| crystal | space group | system | method | remark | result | lab value |
|---|---|---|---|---|---|---|
| SiSeS | Pmmn, No. 59 | - | r2SCAN+rVV10 | - | volume per atom 22.7 Å^3/atom | - |
| wurtzite lithium bromide | - | - | r²SCAN | without LO-TO splitting | highest optical phonon frequency at Γ 340 1/cm | LiBr (Fm-3m): highest zone-centre phonon = 171 cm⁻¹ (film, 295 K, far-infrared transmission minimum) |
| TaNbC | P3m1, No. 156 | - | r²SCAN | - | bulk elastic modulus 252 GPa | - |
| MgIn₃N₄ | P4̄3m, No. 215 | - | r²SCAN | - | shear modulus 39 GPa; elastic modulus (E) 106 GPa | - |
| MgW2C3 | P63/mmc | - | r²SCAN | - | volume per atom 10.7 Å^3/atom | - |
| WMo7O24 | R3 | - | r2SCAN+U | - | bulk elastic modulus 36 GPa | - |
| α-nitrogen trifluoride | - | - | HSE | - | calculated Eg^dir 9.22 eV | - |
| calcium metaborate-I | - | temperature: 300 | Boltzmann equation in PET-MAD, on a structure that the potential relaxed and DFT didn't | - | mean LTC at 300 K (phonon Boltzmann equation, machine-learned force field) 4.39 W/(m K); highest principal lattice thermal conductivity at 300 K from the Peierls–Boltzmann equation with a machine-learned force field 8.39 W/(m K); smallest principal value of the MLIP-based BTE lattice thermal conductivity tensor at 300 K 2.12 W/(m K); κL anisotropy (max/min) at 300 K from the phonon BTE with an ML potential 3.96; directionally averaged lattice thermal conductivity κL of the isotopically pure crystal at 300 K from the phonon BTE with an ML potential 4.59 W/(m K); avg. phonon linewidth/frequency (300 K, BTE, ML potential) 3.70 % | - |